Calculated properties

compound & symmetry & system & theory & calculated bandgap [eV] & expt. \\
\hline
hexagonal PdSrP(11-20) slab & P63/mmc, hexagonal & t_film = 10.2 Å & BLYP & 0.0 & - \\
HfPd4Au4 & I4/mmm & - & BEEF-vdW & 0.0 & - \\
rhombohedral RhCoF6(11-20) slab & R-3, rhombohedral & t_film = 9.9 Å & r2SCAN & 0.2 & - \\
PdNb3 & - & (010) film, roughly 9 Å in thickness, a {110} face of the cubic parent, outermost niobium substituted with zirconium & r2SCAN & 0.0 & - \\
Y2AuZn & Fm-3m & (110) surface, 10.0 Å film & OFR2 & 0.0 & - \\
rhombohedral Sn4AuPd2(0001) slab & R-3m, rhombohedral & t_film = 9.2 Å & PBEsol+DMFT & 0.0 & - \\
PtSnTe & Pca21 & (100) surface, 6.5 Å film & PBEsol & 0.0 & - \\
cubic GaCoRhFe & F-43m, cubic & - & HISS & 0.0 & - \\
triclinic AlGa3P2SbAs & P1, triclinic & - & HSE06 & 1.0 & - \\
rhombohedral ZnAg2La(11-20) slab & R-3m, rhombohedral & t_film = 9.1 Å & HSE06 & 0.0 & - \\
monoclinic Pt3Rh2Cr & Cm, monoclinic & - & MS-PBEl & 0.0 & - \\
monoclinic Zr2Hf5N2 & C2/m, monoclinic & - & HSE06 & 0.0 & - \\
monoclinic Pd3PtTe4Se4 & Cm, monoclinic & - & OFR2 & 0.0 & - \\
Ga3PAs2 & - & (010) film, about 10 Å thick ({10-10} on the underlying hexagonal axes) & HSEsol & 1.6 & - \\
1T-PdSe2 & P-3m1 & sheet, 4 layers & BEEF-vdW & 0.0 & PdSe2 (puckered pentagonal layered, Pbca): optical gap = 0.9 eV (few layers, film, 5 layers, 300 K, optical absorption) \\
monoclinic InCu2Se2S(0 1 0) slab & Cc, monoclinic & t_film = 11.7 Å & HSE06 & 0.0 & - \\